{"formula": "CdZnSSe", "sg": "Pm", "case": "neutral Se vacancy (site 1 of 4), 32-atom cell", "xc": "DFT (PBEsol)", "calculated largest gap near E_F [eV]": 1.302, "calculated highest occupied to lowest unoccupied eigenvalue gap [eV]": 1.302, "experiment": "Cd0.5Zn0.5S0.5Se0.5 (wurtzite, P63mc): band gap 2.45 eV (film, 300 K, optical transmission)"}
{"formula": "LiNi2IO6", "sg": "R3", "case": "neutral iodine on the lithium site, 40-atom host supercell", "xc": "DFT (r2SCAN)", "calculated largest gap near E_F [eV]": 0.676, "calculated highest occupied to lowest unoccupied eigenvalue gap [eV]": 0.000}
{"formula": "KNaTiF6", "sg": "P312", "xc": "hybrid DFT (HSE06)", "calculated largest gap near E_F [eV]": 7.321, "calculated highest occupied to lowest unoccupied eigenvalue gap [eV]": 7.321}
{"formula": "Ga5Al3Te3Se5", "sg": "P3m1", "case": "indium-for-gallium substitution (site 4 of 5), 1 out of 15", "xc": "DD-r²SCANH", "calculated largest gap near E_F [eV]": 1.549, "calculated highest occupied to lowest unoccupied eigenvalue gap [eV]": 1.549}
{"formula": "Cs2AgFeCl6", "sg": "Fm-3m", "case": "neutral Cl vacancy, 40-atom cell", "xc": "DFT (r2SCAN)", "remark": "not the ground state; doubtful: the run may have ended in a false, metastable or unconverged electronic or spin state", "calculated largest gap near E_F [eV]": 0.513, "calculated highest occupied to lowest unoccupied eigenvalue gap [eV]": 0.000, "experiment": "undoped Cs2AgFeCl6 (Fm-3m): band gap 1.55 eV"}
{"formula": "Ag2CO3", "sg": "P21/m", "case": "platinum-for-silver substitution, 1 out of 12", "xc": "DFT (r2SCAN)", "calculated largest gap near E_F [eV]": 0.616, "calculated highest occupied to lowest unoccupied eigenvalue gap [eV]": 0.316, "experiment": "undoped Ag2CO3 (monoclinic, P21/m): band gap 2.5 eV"}
{"formula": "ScIn2AlN4", "sg": "P3m1", "case": "Zn substituting for Al, 1 in 4", "xc": "DFT (r2SCAN)", "remark": "doubtful: the moment doesn't fit the electron count, so bands are partly filled on this k-mesh", "calculated largest gap near E_F [eV]": 1.356, "calculated highest occupied to lowest unoccupied eigenvalue gap [eV]": 0.000}
{"formula": "Ba2ZnO3", "sg": "C2/c", "xc": "hybrid DFT (HSE06)", "calculated largest gap near E_F [eV]": 4.417, "calculated highest occupied to lowest unoccupied eigenvalue gap [eV]": 4.417}
{"formula": "SrLaAgS2Te", "sg": "Cmcm", "xc": "DD-PBE0", "calculated largest gap near E_F [eV]": 2.187, "calculated highest occupied to lowest unoccupied eigenvalue gap [eV]": 2.187}
{"formula": "BaLaZnNbO6", "sg": "P1", "xc": "hybrid DFT (HSE06)", "calculated largest gap near E_F [eV]": 4.938, "calculated highest occupied to lowest unoccupied eigenvalue gap [eV]": 4.938}
{"formula": "InGa4P4Sb", "sg": "Imm2", "case": "neutral Ga vacancy (next to 3 P and 1 Sb), 30-atom cell", "xc": "hybrid DFT (HSE06)", "calculated largest gap near E_F [eV]": 0.584, "calculated highest occupied to lowest unoccupied eigenvalue gap [eV]": 0.000}
{"formula": "In2Ga4N5As", "sg": "P3", "xc": "HSE12s", "calculated largest gap near E_F [eV]": 1.804, "calculated highest occupied to lowest unoccupied eigenvalue gap [eV]": 1.804}